Experiment gives IrSi (Pnma) a work function of 5.08 eV (photoemission in UHV). The (010) surface of MnP-type IrSi (Pnma) (8.1 Å film) was studied in HSE06 hybrid DFT, where its work function φ equals 5.0 eV. Ba2Ga3Al4Ge (P-4m2) was studied in DFT (PBEsol), where its DOS near EF (about ±0.4 eV) equals 0.268 states/eV per atom. V_Ni^0 in Co2NiAl3 (P3m1) (supercell size: 54 atoms) was studied in r2SCAN meta-GGA (remark: doubtful: the cells may differ in a second way, such as a distortion that only some of them made, so their differences needn't come from the stated change), where its total spin moment ms of the cell equals 27.24 μ_B and its largest local spin magnetic moment μ_spin equals 1.805 μ_B. CaPdCuGa (R3m) was studied in r2SCAN meta-GGA, where its formation energy from the elements equals -0.5 eV per atom. Within WC, V_Pt^0 (4-fold site) in Y2MnPt3Si4 (P-4m2) (supercell size: 30 atoms) is found to have a DOS near EF (about ±0.4 eV) of 0.496 states/eV per atom, a spin polarization around the Fermi energy of -6.57 %, a total spin moment ms of the cell of 7.994 μ_B and a largest local spin magnetic moment μ_spin of 2.694 μ_B. Within DFT (PBEsol), Zn_Si (10-fold site) in W3Si4 (I4/mmm) (12.5% Zn-doped) is found to have a DOS near EF (about ±0.4 eV) of 0.298 states/eV per atom. Within TM, a (010)-oriented film of Hf2TiIrO8 (~10 Å thick ({110} of the parent tetragonal lattice)) is found to have a DOS near EF (about ±0.2 eV) of 0.235 states/eV per atom, a spin polarization around the Fermi energy of -79.94 % and a largest local spin magnetic moment μ_spin of 0.834 μ_B. Ba_i^0 in BaCrP2O7 (P-1) (44-atom supercell, elemental reference states) was studied in HSE06 hybrid DFT, where its E_f equals 3.2 eV.